Within MACE-MPA-0+D3(BJ) (machine-learned potential), KBaHgSb (P$\bar{4}$3m) is found to have a formation energy from the elements of -0.7 eV/atom.
KFeSe2 (C2/c) was studied in SCAN, where its conduction-band effective mass equals 2.62 m₀.
Within rVV10, C$_{52}$H$_{62}$Si$_2$ (P$\bar{1}$) (1.5 GPa) (remark: doubtful: the cell isn't fully relaxed; without LO-TO splitting) is found to have a top zone-centre optical mode of 3182 cm^-1.
CrAs$_2$Se$_6$ (R3) ((0001) biaxial strain, ε = +1.6%) was studied in r2SCAN-L, where its net magnetization equals 0.2 μ_B/atom.
KHF$_2$ (potassium bifluoride) (R$\bar{3}$m) was studied in N12, where its Hill shear modulus equals 6.23 GPa, its Young's modulus (Voigt–Reuss–Hill average) equals 17.11 GPa, its Poisson's ratio ν$_H$ in the Hill approximation equals 0.373, its longitudinal wave velocity of the polycrystalline aggregate equals 4.013 km/s and its transverse wave speed c$_T$ in a polycrystalline solid equals 1.806 km/s.
Within DFT (PBEsol), PbRuO$_3$ (P2$_1$/m) is found to have a K$_0$ of 92 GPa. Measurements on PbRuO3 (orthorhombic perovskite Pbnm, Pnma) find a bulk modulus of 189.8 GPa (powder, 300 K, synchrotron XRD in diamond anvil cell).
Within EAM (force field), TaW$_6$Al (R$\bar{3}$m) is found to have a volume of 16 A^3/atom.
Within DFT (PBEsol), B2 PdAl (Pm-3m) (+1.6% biaxial strain in the (001) plane) (remark: doubtful: the k-mesh, or the interpolation on it, may be too coarse) is found to have a volume of 14 A^3/atom.
Within HSEsol, La2FeCoO6 (R-3) is found to have a net magnetization of 0.5 μ_B/atom.
Within MS-PBEl, ordered VSe$_{1.75}$S$_{0.25}$ (P3m1) (FM state) (remark: doubtful: it includes the strain energy of another functional's geometry) is found to have a formation energy from the elements of -0.7 eV/atom.
C4H12Sn (Pnma) was studied in CHGNet 0.3.0+D3(BJ) (machine-learned potential), where its volume equals 8 A^3/atom.
Ga$_3$BN$_2$As$_2$ (Pm) was studied in r2SCAN-L, where its density of electronic states g(E) within roughly 0.2 eV on either side of the Fermi level equals 0.018 states/eV per atom.
Hf3MoC3N (Amm2) was studied in PET-MAD-S 1.6 (machine-learned potential), where its Hill shear modulus equals 151.0 GPa, its Young's modulus (Voigt–Reuss–Hill average) equals 373.7 GPa, its Poisson's ratio ν$_H$ in the Hill approximation equals 0.238, its longitudinal wave velocity of the polycrystalline aggregate equals 6.024 km/s, its transverse wave speed c$_T$ in a polycrystalline solid equals 3.534 km/s and its elastic Debye temperature θ$_D$ equals 513.8 K.
Within HSE06 hybrid DFT, WCu (Pmma) (lattice parameters set to WIr values) is found to have a theoretical band gap E$_g$ of 0.0 eV.
Within PET-MAD-S 1.6 (machine-learned potential), BaSrCa$_2$Zn$_4$Ge$_4$ (C2/m) is found to have a lowest zone-center optical phonon frequency (negative if imaginary) of 71.61 cm^-1.
K2LiSb (Cmcm) was studied in WC, where its formation energy from the elements equals -0.5 eV/atom.
Within HSE06 hybrid DFT, CuCN (copper(I) cyanide) (P6mm) ((11$\bar{2}$0) biaxial strain, ε = -1.2%) is found to have a theoretical band gap E$_g$ of 3.0 eV.
BeTe (F-43m) (+6.75% shear strain between [110] and [001]) was studied in HSE06 hybrid DFT, where its avg. NN distance r$_{NN}$ equals 2.399 Å, its shortest Te–neighbor distance in the first coordination shell equals 2.399 Å and its maximum distance from Te to its first-shell neighbors equals 2.483 Å.
Within MACE-MPA-0 (machine-learned potential), NbWMo$_2$Si$_2$Ge$_6$ (Imm2) is found to have a volume of 15 A^3/atom.
Within DFT (PBEsol), Ti4Co2AgIn4 (P2/m) (+1.2% biaxial strain in the (001) plane) is found to have an elastic strain energy of 2.661 meV/atom and a mean in-plane stress σ$_∥$ (positive = tensile) of 2.059 GPa.
Within PET-OMat-S (machine-learned potential), Mn$_2$Ta$_2$CSi$_2$ (I4/mmm) (remark: without LO-TO splitting) is found to have a top zone-centre optical mode of 727 cm^-1.
Sn$_5$Si$_4$C$_3$ (Pm) was studied in PET-OMat-S (machine-learned potential), where its formation energy from the elements equals 0.5 eV/atom.
Within HSE06 hybrid DFT, Ra$_2$Sr$_2$SiGe (P$\bar{4}$m2) is found to have a theoretical direct band gap of 0.376 eV.
CuAgSbO$_3$ (Pc) was studied in r2SCAN+D3(BJ) (remark: doubtful), where its harmonic average of the effective mass of holes over crystal directions equals 4.139 m₀.
Within DFT-LDA, C$_6$H$_4$Br$_2$O$_2$Se (Pc) (1.5 GPa) (remark: doubtful) is found to have a conduction-band effective mass of 1.03 m₀.
BaSiOSe$_2$ (P2$_1$2$_1$2$_1$) was studied in DFT (PBEsol) (remark: without LO-TO splitting), where its top zone-centre optical mode equals 925 cm^-1.
Within DFT (PBEsol), Pb$_2$MgCdSn$_2$Se$_6$ (C2) ((010) biaxial strain, ε = -1.5%) is found to have a theoretical band gap E$_g$ of 0.0 eV.
SbBSe (R-3m) was studied in rVV10, where its formation energy from the elements equals 0.5 eV/atom.
ZnScBi (P4/nmm) was studied in vdW-DF2, where its theoretical band gap E$_g$ equals 0.0 eV.
Within HSE06 hybrid DFT, cubic K$_3$ScF$_6$ is found to have a strong-absorption edge at α = 10 × 10⁴ cm⁻¹ of 9.797 eV, a R at 589 nm of 2.476 %, an index of refraction n for 589 nm light of 1.373, an absorption index k at 589 nm of 0.000, an index of refraction n for 193 nm light of 1.445 and an absorption index k at 193 nm of 0.000.
PbSi$_5$ (Fmm2) was studied in DFT (PBEsol), where its formation energy from the elements equals 0.3 eV/atom.
MgCdH$_4$F$_8$ (F222) was studied in LAK (remark: doubtful: it includes the strain energy of another functional's geometry), where its formation energy from the elements equals -2.4 eV/atom.